Simulation summary

Within DFT-LDA, In4AlN2As3 (Cm, #8) is found to have a volume of 21 Å³ per atom.
Mg2Ru3O8 (C2/m, #12) was studied in GGA-PBEsol, where its volume equals 11 Å³ per atom.
ZrNiGe4 (P4/mmm, #123) (+2% biaxial strain in the (001) plane) was studied in r²SCAN, where its volume equals 18 Å³ per atom.
Within r²SCANh, LaBiTe (P4/nmm, #129) is found to have a volume of 33 Å³ per atom.
Rh7Ag (Fm-3m) was studied in GFN1-xTB (tight binding), where its volume equals 15 Å³ per atom.
Within GGA-PBEsol, Sn2Zn3Se2Te3 (Imm2, #44) is found to have a volume of 24 Å³ per atom.
Within GGA-PBEsol, BaCuGa3 (I4mm) is found to have a volume of 21 Å³ per atom.
Within SevenNet-0 (machine-learned potential), Ge3SeTe2 (I4/mmm) is found to have a volume of 26 Å³ per atom.
Be3HgSe4 (P-43m, #215) was studied in HSE, where its volume equals 20 Å³ per atom.
CdTaNO2 (P4mm) was studied in SCAN, where its volume equals 13 Å³ per atom.
BaAlCuS3 (Cmcm) was studied in r²SCAN, where its volume equals 20 Å³ per atom.
Ti3NbFe (C2/m, #12) (at 8 GPa) was studied in MACE-MPA-0 (machine-learned potential), where its volume equals 15 Å³ per atom.
Within r²SCAN, RbK4CuAs2 (R-3m) is found to have a volume of 31 Å³ per atom.
Within r²SCAN, Ta4N5 (I4/m) is found to have a volume of 11 Å³ per atom.
LiHg2AlSe4 (I-4, #82) was studied in GGA-PBEsol, where its volume equals 26 Å³ per atom.
Ta2Nb2C5 (Cm, #8) (-1.2% biaxial strain in the (001) plane) was studied in r²SCAN, where its volume equals 12 Å³ per atom.
ordered CdAl0.5In1.5O4 (R-3m, #166) was studied in r²SCAN+rVV10, where its volume equals 13 Å³ per atom.
La3Cu2Ge4 (C2/m, #12) (-1.2% uniaxial strain along [100]) was studied in r²SCAN, where its volume equals 22 Å³ per atom.
Within BLYP, YRhH6 (R-3m, #166) is found to have a volume of 9 Å³ per atom.
In the lab, unstrained HfTe5 (Cmcm) shows a volume of 32.95 Å³/atom (diffraction). HfTe5 (Cmcm) (+3% uniaxial strain along [001]) was studied in r²SCAN+D3(BJ), where its volume equals 34 Å³ per atom.
AgGaTeS (I2_12_12_1, #24) was studied in PET-OMat-S+D3(BJ) (machine-learned potential), where its volume equals 25 Å³ per atom.
ScNiAl2 (Cmcm) (+3.6% uniaxial strain along [100]) was studied in r²SCAN, where its volume equals 16 Å³ per atom.
In3AsSb2 (P-3m1, #164) (P-3m1 order with 17% unlike pairs) was studied in GGA-PBEsol, where its volume equals 26 Å³ per atom.
C4H9NO4Se (Pc, #7) was studied in PET-MAD-S 1.6+D3(BJ) (machine-learned potential), where its volume equals 10 Å³ per atom.
When unstrained GeSe (Pnma) is measured, the volume is 22.57 Å³/atom (diffraction). alpha-germanium monoselenide (Pnma, #62) (+1.5% biaxial strain in the (001) plane) was studied in r²SCAN+rVV10, where its volume equals 24 Å³ per atom.
Within GGA-PBEsol, CuCoS2 (P63/mmc) is found to have a volume of 16 Å³ per atom.
Within PET-OMat-S (machine-learned potential), AgSnGe2Te4 (P2/m, #10) (-0.75% uniaxial strain along [010]) is found to have a volume of 28 Å³ per atom.
ordered Sc2Ni3Si0.5Ge0.5 (P-3m1, #164) (+0.8% uniaxial strain along [11-20]) was studied in MACE-MPA-0 (machine-learned potential), where its volume equals 14 Å³ per atom.
ordered Ga0.75Al0.25P0.5As0.5 (Fmm2, #42) (+1.5% biaxial strain in the (100) plane) was studied in PET-MAD-S 1.6+D3(BJ) (machine-learned potential), where its volume equals 22 Å³ per atom.
SnSi5Ge6 (C222, #21) was studied in GGA-PBEsol, where its volume equals 22 Å³ per atom.
Zr3Pd3Al2Ga (Amm2, #38) (Amm2 order with 33% unlike pairs) was studied in SevenNet-l3i5 (machine-learned potential) (remark: doubtful: it relaxed to a cell whose proportions differ from the given one's by over 8%), where its volume equals 18 Å³ per atom.
Within r²SCAN+D3(BJ), C10Br22 (P-1) (remark: doubtful: the cells may differ in a second way, such as a distortion that only some of them made, so their differences needn't come from the stated change) is found to have a volume of 25 Å³ per atom.